formula  symmetry  experiment  method  remark  result
neodymium ditelluride (NdTe2)  P4/nmm  -  vdW-DF-cx  -  ΔHf -1.32 eV/atom
Ruddlesden-Popper strontium orthotitanate  -  -  RPBE  the highest of several in any direction  zone-center LO phonon frequency 657 cm-1
akimotoite (magnesium metasilicate)  -  a = 4.729, c = 13.559 Å (diffraction)  DFT (r2SCAN)  -  unit-cell parameter a 4.729 Å; c lattice constant 13.536 Å
antifluorite magnesium silicide  -  shear modulus = 47.6 GPa (Voigt average from measured stiffnesses), Young's modulus = 120 GPa (antifluorite), Poisson's ratio = 0.18, C11 = 121 GPa, C12 = 22 GPa  DFT (LDA)  -  isotropic modulus of rigidity 49.1 GPa; polycrystalline elastic modulus E 115 GPa; effective isotropic Poisson ratio 0.175; stiffness matrix element C11 124 GPa; stiffness matrix element C12 26.5 GPa; stiffness matrix element C13 26.5 GPa